Calculated properties

compound; symmetry; system; theory; remark; result; measured
InN2Y3; P6_3/mmc, #194; external pressure of 12 GPa; DFT (r2SCAN); -; "a-axis lattice constant 3.399 Å; length of lattice vector c 20.73 Å; density 6.557 g/cc; ⟨dNN⟩ 2.489 Å; distance from nitrogen to the closest atom in its first coordination shell 2.333 Å; longest N–X distance (X = first-shell neighbor) 2.425 Å"; -
Fe2Ta3Zr2; C2/m, #12; +1.2% equibiaxial strain in (001); DFT (r2SCAN); -; "a-axis lattice constant 10.68 Å; b-axis length 3.169 Å; length of lattice vector c 7.757 Å; density 11.32 g/cc; ⟨dNN⟩ 2.499 Å; distance from zirconium to the closest atom in its first coordination shell 2.668 Å"; -
As2Sn2Te5; P-3m1, #164; P-3m1 atomic arrangement with 29% mixed pairs; r²SCAN+rVV10; -; "a-axis lattice constant 4.235 Å; length of lattice vector c 17.19 Å; density 6.376 g/cc; ⟨dNN⟩ 2.982 Å"; -
C5Nb2Ta2V; R3m, #160; -0.75% equibiaxial strain in (0001); DFT (r2SCAN); -; "a-axis lattice constant 3.109 Å; length of lattice vector c 38.27 Å; density 10.24 g/cc; ⟨dNN⟩ 2.187 Å; distance from niobium to the closest atom in its first coordination shell 2.208 Å; longest Nb–X distance (X = first-shell neighbor) 2.241 Å"; -
ZrTeFI; R3m; R3m order with 40% unlike pairs; HSE06+D3; -; "a-axis lattice constant 3.928 Å; length of lattice vector c 22.74 Å; density 5.980 g/cc; ⟨dNN⟩ 2.633 Å"; -
W3Co2Al3; P-62m; +2.4% biaxial strain in the (11-20) plane; DFT (r2SCAN); -; "a-axis lattice constant 7.040 Å; length of lattice vector c 2.785 Å; density 10.70 g/cc; ⟨dNN⟩ 2.566 Å; distance from cobalt to the closest atom in its first coordination shell 2.532 Å; longest Co–X distance (X = first-shell neighbor) 2.785 Å"; -
Fe7Pd9; I4/mmm, #139; -; DFT (r2SCAN); not the ground state; "a-axis lattice constant 8.030 Å; length of lattice vector c 6.987 Å; density 9.942 g/cc; ⟨dNN⟩ 2.605 Å"; -
orthorhombic CoMnSi; Pnma, #62; +1% strain applied along the [010] axis; DFT (r2SCAN); -; "a-axis lattice constant 5.751 Å; b-axis length 3.742 Å; length of lattice vector c 6.726 Å; density 6.513 g/cc; ⟨dNN⟩ 2.350 Å; distance from silicon to the closest atom in its first coordination shell 2.250 Å"; CoMnSi (Pnma): a = 5.819, b = 3.691, c = 6.853 Å (diffraction, on the paper's own axes)
SnTi3; Pm-3m, #221; -; DFT (r2SCAN); -; "a-axis lattice constant 4.154 Å; density 6.075 g/cc; ⟨dNN⟩ 2.938 Å; distance from titanium to the closest atom in its first coordination shell 2.938 Å; longest Ti–X distance (X = first-shell neighbor) 2.938 Å"; SnTi3 (P63/mmc): density 6 g/cm³
Rb3TcO4; I-42m; -; hybrid DFT (HSE06); -; "a-axis lattice constant 6.414 Å; length of lattice vector c 8.424 Å; density 4.009 g/cc; ⟨dNN⟩ 2.181 Å; distance from rubidium to the closest atom in its first coordination shell 2.784 Å; longest Rb–X distance (X = first-shell neighbor) 2.903 Å"; -
AuCa2ClO2; R-3m, #166; -; hybrid DFT (HSE06); -; "a-axis lattice constant 3.764 Å; length of lattice vector c 27.96 Å; density 5.005 g/cc; ⟨dNN⟩ 2.255 Å; distance from calcium to the closest atom in its first coordination shell 2.249 Å; longest Ca–X distance (X = first-shell neighbor) 2.249 Å"; -
Ge3Si4C3; Cm; at 12 GPa; DFT (r2SCAN); doubtful: the k-mesh, or the interpolation on it, may be too coarse; "a-axis lattice constant 18.70 Å; b-axis length 3.100 Å; length of lattice vector c 4.617 Å; distance from germanium to the closest atom in its first coordination shell 1.934 Å; longest Ge–X distance (X = first-shell neighbor) 2.413 Å"; -